* Al4CN2O (I-42m, No. 121): r²SCAN bulk modulus B 187 GPa
* CuH4Na2O4 (Pna21, No. 33): r²SCAN C44 26.9 GPa, C55 24.4 GPa, C66 25.0 GPa
* C26H16N2S2 (P-1, No. 2): r2SCAN+rVV10 theoretical band gap 1.69 eV
* Ba2Cl2Se (P-3m1, No. 164): HSE theoretical band gap 4.28 eV
* Al6CuPd5 (Cmmm, No. 65): r²SCAN imaginary part of the dielectric constant due to interband transitions at 0.5 eV 57, imaginary part of the dielectric constant due to interband transitions at 0.75 eV 26, imaginary part of the dielectric constant due to interband transitions at 1 eV 9.7, imaginary part of the dielectric constant due to interband transitions at 1.25 eV 4.5, imaginary part of the dielectric constant due to interband transitions at 1.5 eV 2.9, imaginary part of the dielectric constant due to interband transitions at 2 eV 2.4
* Ga2O9SbSr3 (P-3m1, No. 164): HSE largest absolute integrated magnetization in any O atomic sphere 0.30 μ_B
* Ac2I2Pb (R-3m, No. 166): r2SCAN+rVV10 effective mass of electrons in the (001) plane 0.28 m_0, electron effective mass along the c axis 4.0 m_0
* Sc2CuSb (Amm2): r²SCAN DOS at EF with SOC 0.68 per eV per atom
* Au2CuGeTe4 (I-4, No. 82): r2SCAN+rVV10 shear modulus 16.5 GPa, E 45.3 GPa, Poisson's ratio 0.38, density ρ 7.64 g/cm3, bulk modulus 61.5 GPa, elastic anisotropy index Aᵁ 1.1
* AgCsI3Na (P21/m, No. 11): r2SCAN+rVV10 average Cs Bader charge 0.81 e, average Na Bader charge 0.87 e, average Ag Bader charge 0.30 e, average I Bader charge -0.66 e
* C4Ca3O12Pb (R32, No. 155): r²SCAN electron density-of-states effective mass 12 m_0, conduction band effective density of states Nc at room temperature 1e+21 cm^-3, energy difference between the first and second conduction bands 0.00 eV, effective hole mass 5.4 m_0, hole density-of-states effective mass 4.9 m_0, VB effective density of states at room temperature 2.8e+20 cm^-3
* CuPd6Se2 (Fmmm, No. 69): r²SCAN cell volume per atom 15.3 Å3/atom
* Ga2NiSe4 (P-3m1, No. 164): r²SCAN avg. spin mag. moment per Ni (own + induced) 1.81 μ_B
* BiMg3Rh4 (R-3m, No. 166): r²SCAN DOS at EF with SOC 0.23 per eV per atom
* Ag2AsCl6K (R3, No. 146): r2SCAN+rVV10 in-plane (ab) hole effective mass 3.1 m_0, hole effective mass along [001] 2.4 m_0
* La2Pt3ZnAl4 (P-4m2): r²SCAN unscreened plasma energy of the conduction electrons 4.22 eV, smallest principal value of unscreened ħω_p 2.79 eV, first (lowest) plasmon energy 14.13 eV, negative of the ratio of the real to the imaginary part of the permittivity at 633 nm 0.48, solar absorptance of an opaque sample 38 %, visible light transmission (VLT) through a 10 nm film 33 %
* C18H14N2O3 (P-1): r2SCAN+rVV10 electron density-of-states effective mass 9.1 m_0, conduction band effective density of states Nc at room temperature 6.9e+20 cm^-3, energy difference between the first and second conduction bands 0.01 eV, effective hole mass 12 m_0, hole density-of-states effective mass 12 m_0, VB effective density of states at room temperature 1e+21 cm^-3
* Fr3O3Tc (P21/m, No. 11): HSE theoretical Eg (direct) 2.32 eV
* F2Fe (C2/m, No. 12): r2SCAN+U cell volume per atom 12.7 Å3/atom [experiment: F2Fe (P42/mnm): volume 12.16 Å³/atom (diffraction)]
* Ag3HfRbS4 (P-43m, No. 215): r2SCAN+rVV10 theoretical Eg (direct) 2.30 eV, theoretical band gap in the presence of spin-orbit coupling 1.55 eV
* Ru6CuP4 (P-6m2): r²SCAN ⟨ε2^inter⟩ (800–2500 nm) 42
* K2ZnZr2F12·6H2O (P21/c, No. 14): r²SCAN effective hole mass parallel to a 5.8 m_0
* Ba4Ga4Se12Sn (P-421c, No. 114), 119Sn Mössbauer spectrum: r2SCAN+rVV10 Sn isomer shift relative to CaSnO3 or SnO2 1.61 mm/s, Mössbauer quadrupole splitting of tin 0.26 mm/s, EFG Vzz (Sn) -3.13 ×10²¹ V/m², EFG asymmetry parameter η at the Sn site 0.00
* Fe6InLa12 (Im-3, No. 204): r²SCAN EFG Vzz (La) -9.59 ×10²¹ V/m², EFG asymmetry parameter η at the La site 0.68, La NQCC (absolute value) 47.8 MHz, highest La NQR frequency 9.74 MHz, EFG Vzz (Fe) -2.98 ×10²¹ V/m², EFG asymmetry parameter η at the Fe site 0.80
* CrGdOSe2 (C2/m, No. 12): r²SCAN average Bader volume of Gd 15.7 Å³, average Bader volume of Cr 10.1 Å³, average Bader volume of O 12.3 Å³, average Bader volume of Se 25.7 Å³
* O7SnTiY2 (Imma, No. 74): r²SCAN electron density-of-states effective mass 2.0 m_0, conduction band effective density of states Nc at room temperature 7.3e+19 cm^-3, energy difference between the first and second conduction bands 0.16 eV, effective hole mass 1.3 m_0, hole density-of-states effective mass 1.3 m_0, VB effective density of states at room temperature 3.5e+19 cm^-3
* Ni8ScY3 (R3m, No. 160): r²SCAN average Bader volume of Y 14.3 Å³, average Bader volume of Sc 11.1 Å³, average Bader volume of Ni 15.2 Å³
* C5Sc7 (C2/m, No. 12): r²SCAN imaginary part of the dielectric constant due to interband transitions at 3 eV 11, imaginary part of the dielectric constant due to interband transitions at 5 eV 7.5
* Hf4In3 (P6/mmm): r²SCAN enthalpy of formation -0.22 eV per atom
* HfIrZr2 (I-42m, No. 121): r²SCAN net magnetization 0.07 μB/atom
* Ca3La2N6Pu (C2/m, No. 12): r²SCAN average Bader volume of Ca 12.9 Å³, average Bader volume of La 19.3 Å³, average Bader volume of Pu 15.2 Å³, average Bader volume of N 16.8 Å³
* CoCrF6Na (P-31c, No. 163): r2SCAN+U TC 3.9 K, mean-field transition temperature TMF 7.6 K, Curie–Weiss temperature 7.6 K, magnon bandwidth W 2.7 meV, spin-wave exchange stiffness D 1.7 meV Å², exchange stiffness constant Aex 0.04 pJ/m